First-principles data

| Formula | Space group | System | Method | Calculated band gap Eg [eV] | experimental value |
|---|---|---|---|---|---|
| LaY5Al2O12 | No. 8 | +1.12% shear strain between [001] and [010] | r2SCAN meta-GGA | 5.00 | - |
| ordered W0.5Mo0.5O3 | No. 123 | P4/mmm order with 67% unlike pairs | DFT (PBEsol) | 0.19 | - |
| WSSe | No. 164 | P-3m1 order with 10% unlike pairs | r²SCAN+rVV10 | 0.93 | WSSe (P3m1): optical gap = 1.89 eV (film, 1 layer, 4 K, reflectance contrast and photoluminescence) |
| rock-salt potassium fluoride | - | +2.4% biaxial strain in the (001) plane, other dimensions held | PBE0@PBE | 8.89 | unstrained KF (Fm-3m): band gap = 10.8 eV |